Computed values

At the DFT-LDA level, CsMn$_2$P$_2$ [#139] shows a calculated band gap of 0.0 eV. At the PBE+D4 level, the (11$\bar{2}$0) face of ordered In$_{0.5}$Ga$_{0.5}$N [#156] (film thickness 5.0 Å) shows a calculated band gap of 0.7 eV. Experimentally, In0.5Ga0.5N (alloy, wurtzite, P63mc) has a band gap of 1.75 eV (film, 295 K, optical absorption). According to revPBE, Nb$_2$WMo$_2$ [#42] has a calculated band gap of 0.0 eV. At the r2SCAN meta-GGA level, the (10$\bar{1}$0) face of niccolite (nickel arsenide) (film thickness 9.4 Å) shows a calculated band gap of 0.0 eV. Experiment gives bulk NiAs (niccolite, P63/mmc) a band gap of 0 eV (metallic, no gap). According to DFT (PBE), the (010) surface of Ga3AlAs4 [Cm] (8.2 Å film) has a calculated band gap of 1.1 eV. Experiment gives Ga0.75Al0.25As (alloy, F-43m) a band gap of 1.81 eV (film, 300 K, direct, reflectivity). According to DFT (PBE), the (010) face of KEuAu$_2$Al$_2$ [#8] (film thickness 7.3 Å) has a calculated band gap of 0.0 eV. According to HSE06@PBE, the (11$\bar{2}$0) face of PbCdSSe [#160] (film thickness 8.1 Å) has a calculated band gap of 2.2 eV. At the PW91 level, the (001) surface of Co [Fm-3m] (3.5 Å film) shows a calculated band gap of 0.0 eV. Measurements on bulk Co (A1, Fm-3m) find a band gap of 0 eV (metallic, no gap). At the HSE06@PBE level, aluminum bromide [#12] shows a calculated band gap of 4.8 eV. According to HSE06 hybrid DFT, a sheet of AgInCl4 [C2/m] (2 ML) has a calculated band gap of 3.4 eV. According to HSE06+D4, the (11$\bar{2}$0) face of ordered Cd$_{0.5}$Hg$_{0.5}$Te [#156] (film thickness 9.2 Å) has a calculated band gap of 1.9 eV. At the HSE06 hybrid DFT level, the (11$\bar{2}$0) face of wurtzite gallium arsenide [#186] (film thickness 4.0 Å) shows a calculated band gap of 2.5 eV. As measured, bulk GaAs (phase not stated) has a band gap of 1.43 eV (E0 gap).